Q: What does r2SCAN give for B₇NP₆ (space group R3m)?
A: The volume is 10.9 Å³ per atom.

Q: What does MACE-MPA-0 (machine-learned potential) give for Ba₂In₅Al₃ (space group P-4m2) (+1.5% biaxial strain in the (001) plane)?
A: The volume is 28.6 Å³ per atom.

Q: What does PBEsol give for IrAsTe (space group Pca2₁)?
A: The volume is 19.6 Å³ per atom.

Q: What does r2SCAN-L give for InBi (space group Fm-3m)?
A: The volume is 31.2 Å³ per atom.
In the lab, InBi (P4/nmm) shows a volume of 29.88 Å³/atom (diffraction).

Q: What does PBEsol give for LuInH4F2 (space group I4/mmm)?
A: The volume is 16.6 Å³ per atom.

Task: estimate the MACE-MPA-0 (machine-learned potential) result for LaRuMnSi₂ (space group C2).
Answer: volume 17.8 Å³ per atom

Task: estimate the PET-OMat-S (machine-learned potential) result for BeCdSeTe (space group P3m1).
Answer: volume 26.1 Å³ per atom

Task: estimate the BEEF-vdW result for C₁₇H₁₅NO₄ (space group P1) (at 1.5 GPa) (remark: doubtful: the cell isn't fully relaxed).
Answer: volume 9.3 Å³ per atom
Experiment gives C17H15NO4 (P1) at ambient pressure a volume of 10.02 Å³/atom (293 K, diffraction).

Task: estimate the MACE-MPA-0 (machine-learned potential) result for LaPdPtGe₂ (space group F222) (I-4m2 order).
Answer: volume 19.7 Å³ per atom

Task: estimate the optB88-vdW result for Mg₂GeS₄ (space group Fd-3m).
Answer: volume 20.3 Å³ per atom

Task: estimate the PET-OMAD-S (machine-learned potential) result for Sn4Cd3PbSe2Te6 (space group Pm).
Answer: volume 28.5 Å³ per atom

Q: What does SevenNet-l3i5+D3(BJ) (machine-learned potential) give for C₂H₈MgN₂O₄S₂ (space group P2₁/c) (at 8 GPa)?
A: The volume is 8.7 Å³ per atom.
When C2H8MgN2O4S2 (P21/c) at ambient pressure is measured, the volume is 12.83 Å³/atom (diffraction).